Calculated properties

Hf2WTi2N5 [Imm2] by PBE -> formation energy -1.3 eV/atom
MnSe [Pmc21], -3% uniaxial strain along [100], other dimensions held by PET-OMat-S+D3(BJ) (machine-learned potential) (remark: doubtful) -> energy relative to the unstrained cell 4.592 meV/atom, uniaxial stress, positive in tension -1.985 GPa
HfNb3O8 [Immm] by MACE-MPA-0 (machine-learned potential) -> shear modulus (Hill average) 75.27 GPa, Young's modulus (Hill average) 203.1 GPa
YGaO3 [P3m1] by PBE -> density 5.170 g/cm³, mean distance to the nearest neighbour 2.004 Å, lattice constant a 3.403 Å, lattice constant c 6.618 Å, mean distance from the Ga site to its 7 nearest neighbours 2.497 Å
ZrPtSe4, ultrathin sheet by HSE06 -> electron affinity 4.8 eV
ordered InCl0.75Br0.25 [P4/mmm] by PBEsol (remark: doubtful) -> mean electron effective mass 0.13 m_e
ordered In0.75Ga0.25N [P3m1], (0001) in-plane biaxial strain of +0.5% by PBEsol -> lattice constant a 3.465 Å, lattice constant c 22.40 Å, density 6.704 g/cm³, mean distance to the nearest neighbour 2.076 Å, shortest distance from Ga to its first shell of neighbours 1.929 Å, longest distance from Ga to its first shell of neighbours 2.074 Å
PbRuO3 [Pm-3m] by LDA -> density of states within about 0.2 eV of the Fermi level 0.726 states/eV per atom, spin polarisation near the Fermi level 2.84 %, largest spin moment on one atom 0.844 μB
NbSnS2Se2, ultrathin sheet by PET-OMat-S (machine-learned potential) -> formation energy -0.6 eV/atom
TaCrAl10 [P312] by PET-OMat-S (machine-learned potential) -> shear modulus (Hill average) 73.36 GPa, Young's modulus (Hill average) 176.6 GPa, elastic constant C11 180.5 GPa, elastic constant C12 45.60 GPa, elastic constant C13 60.58 GPa, elastic constant C33 201.5 GPa
BaTiO2S [Pm], -0.8% uniaxial deformation along [010] by PBE -> longest distance from O to its first shell of neighbours 1.950 Å, mean transverse strain 0.383 %
ordered Zr0.5Ti0.5N [P2/m], +1.2% uniaxial deformation along [001] by PBEsol -> longest distance from Ti to its first shell of neighbours 2.178 Å, mean transverse strain -0.332 %
HfTeSe [P3m1] by rev-vdW-DF2 -> calculated band gap 0.0 eV
omega-phase Ti by r²SCAN -> volume 17 Å³/atom; vs expt.: Ti (P63/mmc): volume = 17.66 Å³/atom (diffraction)
SnSi5C6 [Pm] by PBE -> lattice constant a 5.514 Å, lattice constant b 3.176 Å, lattice constant c 7.797 Å, density 4.028 g/cm³, mean distance to the nearest neighbour 1.907 Å, β of the conventional cell 90.00 °
Zn2Ge [Fd-3m] by LDA -> calculated band gap 0.0 eV
WMo2ReS8 [P-6m2], +3% uniaxial deformation along [11-20] by PBE+D3(BJ) -> lattice constant c 23.86 Å, density 6.480 g/cm³, mean distance to the nearest neighbour 2.391 Å, shortest distance from Re to its first shell of neighbours 2.381 Å, longest distance from Re to its first shell of neighbours 2.392 Å, mean transverse strain -0.549 %
InGa3Se3S [P3m1] by LDA -> mean electron effective mass 0.10 m_e
CrMoB8 [C2/m], +3% biaxial strain in the (010) plane by r2SCAN+rVV10 -> density of states within about 0.2 eV of the Fermi level 0.077 states/eV per atom
ordered W0.5Mo0.5S2, ultrathin sheet by PBEsol -> calculated smallest direct gap 1.715 eV
Ag6AlSb [Pmm2] by r2SCAN+rVV10 -> density of states within about 0.2 eV of the Fermi level 0.266 states/eV per atom
WCu [Pm-3m] by MACE-MPA-0 (machine-learned potential) -> volume 14 Å³/atom
CaIn2SiGe [I4mm] by SevenNet-0 (machine-learned potential) (remark: without LO-TO splitting) -> highest zone-center phonon frequency 267 cm-1
TiNb4C2N3 [R3m] by PET-MAD-S 1.6 (machine-learned potential) -> volume 11 Å³/atom